Calculated properties

With TM, we obtain for La2Co2AlSi (space group P4mm) a calculated electronic band gap of 0.00 eV.
With DFT-LDA, we obtain for rock-salt CaO (uniaxially strained by +0.8% along [110]) (remark: without LO-TO splitting) a highest-frequency Γ mode without LO–TO splitting of 295 1/cm. Experiment gives unstrained CaO (Fm-3m) a highest zone-centre phonon of 295 cm⁻¹ (infrared dielectric response).